Calculated properties

Q: What does DFT (PBEsol) give for CaO8P2Si (space group C2/c, no. 15)?
A: The volume per atom is 11.0 A^3/atom.

Task: estimate the DFT (PBEsol) result for CuLi14MnO9 (space group P3, no. 143) (+1% biaxial strain in the (0001) plane).
Answer: volume per atom 9.2 A^3/atom

Task: estimate the EAM (force field) result for Al5Cu2 (space group I4/mmm, no. 139) (-2.25% biaxial strain in the (100) plane).
Answer: volume per atom 14.0 A^3/atom

Q: What does DFT-LDA give for CO2 (space group P42/mnm, no. 136) (at 2 GPa)?
A: The volume per atom is 10.6 A^3/atom.
As measured, CO2 (Pa-3) at ambient pressure has a volume of 14.82 Å³/atom (150 K, diffraction).

Q: What does DFT (r2SCAN) give for AlMn (space group Pm-3m, no. 221) (spins parallel) (remark: doubtful)?
A: The volume per atom is 13.9 A^3/atom.

Task: estimate the PET-OMat-S (machine-learned potential) result for Hg2MgSe5Zn2 (space group R3m, no. 160).
Answer: volume per atom 27.1 A^3/atom

Task: estimate the MS2 result for C4HfSi2Zr (space group P3m1, no. 156) (+4.5% biaxial strain in the (0001) plane).
Answer: volume per atom 13.9 A^3/atom

Q: What does DFT (PBEsol) give for hcp Sn (space group P63/mmc)?
A: The volume per atom is 26.3 A^3/atom.
Experimentally, Sn (I41/amd) has a volume of 27.06 Å³/atom (298 K, diffraction).

Q: What does PET-OMat-S (machine-learned potential) give for Al5Ti3V4Zr4 (space group I4mm, no. 107)?
A: The volume per atom is 17.2 A^3/atom.

Q: What does DFT (r2SCAN) give for CoCuSe4Sn (space group Imma, no. 74) (+2% biaxial strain in the (001) plane)?
A: The volume per atom is 21.3 A^3/atom.

Q: What does PET-MAD-S 1.6 (machine-learned potential) give for FRb (space group R3m, no. 160)?
A: The volume per atom is 22.2 A^3/atom.
Experimentally, FRb (Fm-3m) has a volume of 22.43 Å³/atom (diffraction).

Q: What does PET-MAD-S 1.6 (machine-learned potential) give for Mg2Zn3S2Te3 (space group R3m) (-2% uniaxial strain along [1-100])?
A: The volume per atom is 26.2 A^3/atom.

Task: estimate the PET-OMat-S (machine-learned potential) result for Ni2CuSn (space group Fm-3m) (+1% uniaxial strain along [110]).
Answer: volume per atom 13.3 A^3/atom
When unstrained Ni2CuSn (Fm-3m) is measured, the volume is 13.05 Å³/atom (diffraction).

Q: What does vdW-DF3-opt2 give for W (space group Fd-3m, no. 227) (+1.5% biaxial strain in the (001) plane)?
A: The volume per atom is 16.6 A^3/atom.
Measurements on unstrained W (Im-3m) find a volume of 15.85 Å³/atom (diffraction).

Q: What does PET-MAD-S 1.6 (machine-learned potential) give for Ta3MoC4 (space group R-3m)?
A: The volume per atom is 10.9 A^3/atom.

Q: What does DFT (r2SCAN) give for GaMgNi2 (space group P42/mmc, no. 131)?
A: The volume per atom is 12.7 A^3/atom.

Q: What does r2SCAN+D3(BJ) give for CdGeILa (space group R-3m, no. 166)?
A: The volume per atom is 31.4 A^3/atom.

Q: What does hybrid DFT (HSE06) give for LaIrRhPt3 (space group Imma)?
A: The volume per atom is 18.0 A^3/atom.

Task: estimate the SevenNet-l3i5 (machine-learned potential) result for Sn5STe4 (space group R3m).
Answer: volume per atom 31.4 A^3/atom

Task: estimate the DFT (PBEsol) result for Li6PO5I (space group F-43m) (+2% biaxial strain in the (001) plane).
Answer: volume per atom 11.7 A^3/atom

Task: estimate the DFT (PBEsol) result for Mg2PbSn2Te5 (space group I4mm, no. 107) (+3% uniaxial strain along [110]).
Answer: volume per atom 30.5 A^3/atom

Q: What does DFT-LDA give for CdB2O4 (space group I4/m)?
A: The volume per atom is 9.5 A^3/atom.

Q: What does DFT (r2SCAN) give for Cu4As6N12O (space group I-43m)?
A: The volume per atom is 12.8 A^3/atom.

Q: What does PET-OMAD-S+D3(BJ) (machine-learned potential) give for CTe2 (space group R-3c, no. 167) (at 1 GPa)?
A: The volume per atom is 21.9 A^3/atom.